First-principles data

formula, symmetry, case, theory, remark, result, measured
LiCuSe, F-43m, -, DFT-r2SCAN, -, ΔEf -0.74 eV atom⁻¹, -
Ra2Ni2Cu, "P-3m1, trigonal", -, DFT-r2SCAN, -, mass per unit volume 7.12 g/cm^3; signed distance to the hull of all other phases (positive above) 68 meV per atom; atomisation energy per atom 3.16 eV atom⁻¹; electronic density of states at the Fermi level N(EF) 0.57 per eV per atom, -
Mg2Ni2H3, "Cmmm, orthorhombic", -, DFT-PBEsol, -, net spin moment 0.00 μB/atom, -
TbInF4, "Cm, monoclinic", -, DFT-r2SCAN, -, ion-clamped dielectric constant (r²SCAN) 3.31, -
NaRhS2, "R-3m, rhombohedral", -, DFT-r2SCAN, -, bulk modulus B0 74 GPa, -
Mg2Cd8Sb3As17(20-3) surface, "C2, monoclinic", -, r²SCAN+rVV10, perhaps lowered by a distortion, surface energy γ 0.70 J/m2, -
LiCu2TaS4, "P-42m, tetragonal", -, DFT-r2SCAN, -, net spin moment 0.00 μB/atom, -
TlAgTe, "Pnma, orthorhombic", -, r²SCAN+rVV10, -, average volume per atom 27.7 Å³ per atom, volume 27.63 Å³/atom (diffraction)
TaCu3Po4, "Fmm2, orthorhombic", -, DFT-r2SCAN, -, ΔEf 0.01 eV atom⁻¹, -
Bi8SiF6(01-1) surface, "P1, triclinic", -, DFT-r2SCAN, -, surface energy γ 0.13 J/m2, -
CaHfNi2BiSb, P-4m2, -, DFT-HSE06, -, computed min. direct gap 0.95 eV, -
InGa2N3, "Cmc21, orthorhombic", -, r²SCAN+rVV10, -, "max. principal κL (300 K, BTE, r2SCAN) 70.80 W/m·K", -
LiBiI4, "P2/m, monoclinic", -, r²SCAN+D4, -, ΔEf -0.80 eV atom⁻¹, -
ReP3(301) surface, "Pnma, orthorhombic", -, DFT-r2SCAN, -, surface energy γ 1.48 J/m2, -
MgPt2Be2(100) surface, "P42/mnm, tetragonal", -, DFT-PBEsol, -, surface energy γ 1.77 J/m2, -
AuAlTe2, "I-42d, tetragonal", "temperature: 600, bands: hse06, carriers: holes, doping: 19", phonons at Γ and the response to a field (r²SCAN), -, DC dielectric constant specified in the AMSET settings 14.2; effective PO phonon energy ħω_PO 11 meV, -
AlB2-type calcium diboride, -, -, DFT-r2SCAN, -, mass per unit volume 2.80 g/cm^3; atomisation energy per atom 5.03 eV atom⁻¹; electronic density of states at the Fermi level N(EF) 0.294 per eV per atom, -
wurtzite gallium nitride, -, temperature: 300, Boltzmann equation in r²SCAN, -, "r2SCAN direction-averaged lattice thermal conductivity κL at 300 K 230.4 W/m·K; κ_lat along the lowest-conductivity axis (T = 300 K, BTE, r²SCAN) 229.64 W/m·K; κph anisotropy ratio (max/min, 300 K, r2SCAN-BTE) 1.01; r2SCAN BTE mode-averaged phonon linewidth normalized by frequency at 300 K 0.17 %; fraction of the phonon thermal conductivity carried by interband tunneling at 300 K (r2SCAN BTE) 0.02 %", thermal conductivity 210 W/(m K) (hexagonal)
Zn2HfSnN4, "Pc, monoclinic", -, DD-RSH-CAM with spin-orbit coupling, -, computed VBM–CBM gap 3.06 eV, -
La4Gd4Cu4ZrTiO20, P-1, -, r²SCAN+U, -, mass per unit volume 7.18 g/cm^3; signed distance to the hull of all other phases (positive above) 16 meV per atom, -
CdGa2GeAs4, "I-42m, tetragonal", temperature: 300, Boltzmann equation in r²SCAN+rVV10, -, "isotropically averaged lattice contribution to the thermal conductivity at 300 K (vdW-corrected r2SCAN) 12.8 W/m·K; κ_lat along the lowest-conductivity axis (T = 300 K, BTE, r²SCAN) 12.13 W/m·K; κph anisotropy ratio (max/min, 300 K, r2SCAN-BTE) 1.09; r2SCAN BTE mode-averaged phonon linewidth normalized by frequency at 300 K 0.84 %; fraction of the phonon thermal conductivity carried by interband tunneling at 300 K (r2SCAN BTE) 0.88 %", -
Cs3MoO4, "Pnma, orthorhombic", -, r²SCAN+U, -, ΔEf -1.96 eV atom⁻¹, -
SrTeO3 (strontium tellurite), "Pbca, orthorhombic", temperature: 300, DFT-r2SCAN, -, "four-phonon scattering fraction for heat-carrying modes at 300 K from the Boltzmann transport equation with r2SCAN 8.0 %; κ-weighted median phonon MFP (r2SCAN, BTE, 300 K) 31.4 nm", -
TlLaMo2O8, I-4, -, "an independent-particle absorption spectrum (r²SCAN, shifted to HSE06's gap)", -, computed optical absorption edge minus bandgap 0.18 eV; Δn at 589 nm 0.079; index of refraction n for 589 nm light 2.28, -